1. trivanadium pentoxide (V₃O₅) [C2/c, monoclinic]: r2SCAN+U volume per atom 12.1 Å³ per atom [expt.: volume = 10.17 Å³/atom (diffraction)]
2. MoTi₃ [Immm, orthorhombic]: GGA-PBEsol B_0 138 GPa
3. VPdCuP2 [Pmn21]: r2SCAN+rVV10 crystallographic density D_x 6.92 g/cm3, formation energy with respect to competing phases 38 meV/atom, cohesive energy E_c 4.66 eV atom⁻¹, electronic density of states at the Fermi level N(E_F) 0.35 per eV per atom
4. Sn₅Ge₄ [P3̄, trigonal]: r²SCAN volume per atom 29.6 Å³ per atom
5. MgB₃N₃Se [P3̄, trigonal]: diffusion Monte Carlo on cohesion (with LDA's fixed nodes, against r2SCAN) ΔE_coh (DMC − DFT) -0.07 eV atom⁻¹
6. Ga₃Ti₁₃B₂₀ [P6̄m2, hexagonal]: r²SCAN volume per atom 9.9 Å³ per atom
7. CuLaO₃ [Pm3̄m, cubic]: r2SCAN+U B_0 192 GPa
8. WSc₂N₄ [P2/c, monoclinic]: r²SCAN E_f -1.28 eV atom⁻¹
9. strontium mononitride (SrN) [C2/m, monoclinic]: r²SCAN volume per atom 21.2 Å³ per atom
10. GaSn4Sb [P63mc], (11-22) surface: r2SCAN+rVV10 surface energy σ 0.70 J m⁻²
11. NaMnC [P4/nmm]: r²SCAN magnetic moment per atom 0.00 Bohr magnetons per atom
12. TaRuHfO₇ [P2/c, monoclinic]: r2SCAN+rVV10 crystallographic density D_x 8.21 g/cm3, formation energy with respect to competing phases 40 meV/atom, cohesive energy E_c 6.76 eV atom⁻¹
13. ZrZnBi₂O₆ [Cc, monoclinic]: r2SCAN+rVV10 volume per atom 14.9 Å³ per atom
14. ordered In₀.₅Al₀.₅Bi [P4/nmm, tetragonal]: r2SCAN+rVV10 crystallographic density D_x 7.87 g/cm3, formation energy with respect to competing phases 141 meV/atom, cohesive energy E_c 2.75 eV atom⁻¹, electronic density of states at the Fermi level N(E_F) 0.32 per eV per atom
15. MoRuAu₂O₆ [P3, trigonal]: r²SCAN (remark: the magnetic order is undecided) maximum local magnetic moment 1.31 μB, saturation magnetisation μ_0M_s 0.07 T, magnitude of the spin polarization at the Fermi level 31 %
16. Mg₄BAsSe₄ [Cmc2₁, orthorhombic]: r2SCAN+rVV10 volume per atom 19.0 Å³ per atom